Crystal & Symmetry & Case & Method & Calculated band gap [eV] & expt. \\
\hline
MgO & - & - & HSE06@PBE & 6.72 & band gap 7.8 eV \\
MgHf2O5 & Cmcm & -2.4% uniaxial deformation along [010] & PBE0@PBE & 7.49 & - \\
Ge2SiN4 & I-42d & biaxial ε∥ = -2.25%, (100) plane & HSE06@PBE & 4.26 & - \\
TaO2Cl & P4/mmm & - & HSE06@PBE & 2.95 & - \\
ZnPbSTe & R3m & - & HSE06 & 0.35 & - \\
LiCl & Pm-3m & - & PBE+D3 & 4.40 & LiCl (Fm-3m): optical gap 8.6 eV (lowest absorption peak) \\
AlBAs2 & R3m & - & GW (G₀W₀@PBEsol) & 0.99 & - \\
Hg3Sn & C2/m & on the lattice of In3Sn & WC & 0.00 & - \\